| compound | symmetry | system | functional | remark | result | measured |
|---|---|---|---|---|---|---|
| tetragonal ordered Zr<sub>0.5</sub>Ti<sub>0.5</sub>O<sub>2</sub> | I-4m2, tetragonal | - | HSE06 | doubtful: it includes the strain energy of another functional's geometry | excess enthalpy over a mechanical mixture of I41/amd TiO<sub>2</sub> and I41/amd ZrO<sub>2</sub> 33.06 meV per atom | - |
| CaSb2 | Cmcm | - | r2SCAN+D4 | - | DOS near E<sub>F</sub> (about ±0.4 eV) 0.292 states/eV per atom | - |
| In2SeS | P-3m1 | sheet, 1 layer | PBE+D3(BJ) | doubtful | ionization potential (IP) 6.30 eV | - |
| BiSbSe<sub>2</sub>Te | - | Cl<sub>Te</sub> defect in a sheet, site fraction 1/7 | LDA | - | electron work function 4.85 eV | - |
| trigonal ordered In<sub>0.5</sub>Al<sub>0.5</sub>As<sub>0.5</sub>Sb<sub>0.5</sub> | P3m1, trigonal | (11-20) slab, 13.0 Å slab | PBE | - | electron affinity (EA) 4.06 eV | - |
| trigonal Hf<sub>3</sub>S<sub>5</sub>Se | P3m1, trigonal | Se<sub>i</sub><sup>×</sup> defect, 36-atom cell, chemical potentials of the pure elements | LDA | doubtful: it includes the strain energy of another functional's geometry | energy of formation 1.40 eV | - |
| InGaAsSb | R3m | (11-20) surface, 6.6 Å film | PBEsol | - | calculated band-gap energy 0.35 eV | - |
| tetragonal thorium oxyselenide (ThOSe) | P4/nmm, tetragonal | (100) slab, 8.0 Å slab | r²SCAN | - | calculated lowest direct bandgap 2.164 eV | bulk ThOSe (P4/nmm): band gap 1.65 eV (single crystal, single-crystal optical absorption) |
| GeP | C2/m | sheet, 2 layers | PBE+D3(BJ) | - | ionization potential (IP) 4.92 eV | - |
| rhombohedral MgAg | R-3m, rhombohedral | (11-20) slab, 4.5 Å slab | BLYP | - | electron work function 2.80 eV | - |
| alpha-quartz GeO2 | P3221 | (0001) surface, 9.6 Å film | HSE06@PBE | - | calculated lowest direct bandgap 5.149 eV | bulk GeO2 (hexagonal, quartz type, P3121): band gap 6.6 eV |
| ZnCdSnO4 | Pmc21 | - | PBEsol | - | volume 11.9 A^3/atom | - |
| orthorhombic ordered Ga<sub>0.5</sub>Al<sub>0.5</sub>P | Pmc2<sub>1</sub>, orthorhombic | (010) slab, 20.0 Å slab | PET-OMAD-S (machine-learned potential) | - | surface formation energy 0.91 J/m^2 | - |
| LaAgF4 | R-3m | - | SevenNet-l3i5 (machine-learned potential) | - | formation energy per atom -3.10 eV/atom | - |
| In3Al3SbP2As3 | P31m | (10-10) surface, 6.2 Å film | r²SCAN | - | surface formation energy 0.67 J/m^2 | - |
| orthorhombic TiTaCoAl<sub>3</sub> | Amm2, orthorhombic | - | PBEsol | - | formation energy per atom -0.35 eV/atom | - |
| akimotoite (magnesium metasilicate) | - | (10-11) slab, 15.6 Å slab | PBE | doubtful: it includes the strain energy of another functional's geometry | surface formation energy 1.58 J/m^2 | - |
| tetragonal RuPd | P4/mmm, tetragonal | - | PET-OMAD-S (machine-learned potential) | - | elastic Debye temperature θ<sub>D</sub> 443.3 K | - |
| ε-hafnium dihydride | I4/mmm, tetragonal | v<sub>H</sub><sup>×</sup> defect, 24 atoms per supercell | PBE | - | DOS near E<sub>F</sub> (about ±0.4 eV) 0.215 states/eV per atom | - |
| orthorhombic AlBN<sub>2</sub> | Amm2, orthorhombic | - | vdW-DF | - | volume 11.5 A^3/atom | - |
| orthorhombic Ta<sub>2</sub>CN | Imm2, orthorhombic | (100) slab, 4.5 Å slab | PET-MAD-S 1.6 (machine-learned potential) | - | surface formation energy 3.37 J/m^2 | - |
| monoclinic RbBSe<sub>3</sub> | P2<sub>1</sub>/c, monoclinic | (010) slab, 6.1 Å slab | HSE06@PBE | - | calculated band-gap energy 2.81 eV | - |
| rhombohedral NaMoSO | R3m, rhombohedral | (11-20) slab, 6.1 Å slab | AM05 | - | electron affinity (EA) 2.77 eV | - |
| rhombohedral ordered PbTe<sub>0.25</sub>Se<sub>0.75</sub> | R3m, rhombohedral | - | LDA | - | stiffness matrix element C44 23.49 GPa; Hill-averaged Poisson ratio 0.298; longitudinal sound speed in the polycrystalline material 2.938 km/s; polycrystalline shear wave velocity 1.575 km/s; elastic Debye temperature θ<sub>D</sub> 171.3 K | - |